Simulation summary

Y substituting for Ti in geikielite (MgTiO3) (R-3) (1 in 8) was studied in r2SCAN meta-GGA, where its cell parameter a equals 5.119 Å, its unit-cell parameter c equals 13.90 Å, its average distance from the dopant site to its 6 nearest neighbors equals 2.223 Å and its ΔV_atom/V_atom equals 2.751 %.
In experiments on ScN (Fm-3m), a = 4.496 Å (face-centred cubic). Within DFT (PBEsol), cubic ScN is found to have a cell parameter a of 4.466 Å.
Within r2SCAN meta-GGA, Sc-site Mn in cubic LaScAl2 (Fm-3m) (1 of 8 replaced) is found to have a cell parameter a of 7.172 Å, an average distance from the dopant site to its 8 nearest neighbors of 3.058 Å and a ΔV_atom/V_atom of -0.884 %.
Ga-site Pt in tetragonal Ga2Te5 (I4/m) (1 of 8 replaced) was studied in DFT (PBEsol), where its cell parameter a equals 7.776 Å, its unit-cell parameter c equals 6.953 Å, its average distance from the dopant site to its 4 nearest neighbors equals 2.592 Å and its ΔV_atom/V_atom equals -0.481 %.
When HfPtGe (Pnma) is measured, a = 6.603, b = 3.95, c = 7.617 Å (quoted from experiment, on the paper's own axes). orthorhombic HfPtGe (Pnma) was studied in r2SCAN meta-GGA, where its cell parameter a equals 6.628 Å, its unit-cell parameter b equals 3.966 Å and its unit-cell parameter c equals 7.665 Å.
C-site N (site 2 of 2) in hexagonal Ti4C3Sb (P63/mmc) (x_N = 5.56%) was studied in r2SCAN meta-GGA, where its cell parameter a equals 3.147 Å, its unit-cell parameter c equals 23.22 Å, its average distance from the dopant site to its 6 nearest neighbors equals 2.165 Å and its ΔV_atom/V_atom equals -0.199 %.
Within r2SCAN+D3(BJ), Sb substituting for Pb in MgPbBr4 (P2/m) (1 in 4) is found to have a cell parameter a of 6.342 Å, a unit-cell parameter b of 3.939 Å, a unit-cell parameter c of 7.362 Å, an average distance from the dopant site to its 6 nearest neighbors of 3.008 Å and a ΔV_atom/V_atom of -1.451 %.
Cd substituting for Au (site 4 of 5) in Mg3Au12In (P4/mmm) (1 in 24) was studied in r2SCAN meta-GGA, where its cell parameter a equals 4.100 Å, its unit-cell parameter c equals 16.85 Å, its average distance from the dopant site to its 12 nearest neighbors equals 2.939 Å and its ΔV_atom/V_atom equals 0.604 %.
Within DFT (PBEsol), Ti-site Hf in hexagonal TiPo (P63/mmc) (x_Hf = 5.56%) (remark: doubtful: the cells may differ in a second way, such as a distortion that only some of them made, so their differences needn't come from the stated change) is found to have a cell parameter a of 3.735 Å, a unit-cell parameter c of 7.531 Å, an average distance from the dopant site to its 6 nearest neighbors of 2.994 Å and a ΔV_atom/V_atom of 0.860 %.
Within r2SCAN meta-GGA, rhombohedral Ag3Cu2 (R-3m) is found to have a cell parameter a of 2.810 Å and a unit-cell parameter c of 33.15 Å.
Sn-site Sb (site 1 of 2) in orthorhombic Ba2AuSn3 (Fmmm) (1 of 12 replaced) was studied in r2SCAN meta-GGA, where its cell parameter a equals 9.645 Å, its unit-cell parameter b equals 10.15 Å, its unit-cell parameter c equals 16.59 Å, its average distance from the dopant site to its 3 nearest neighbors equals 2.864 Å and its ΔV_atom/V_atom equals 0.021 %.
Within r2SCAN meta-GGA, monoclinic Zr2Ta2WC5 (C2/m) is found to have a cell parameter a of 10.62 Å, a unit-cell parameter b of 3.201 Å and a unit-cell parameter c of 7.852 Å.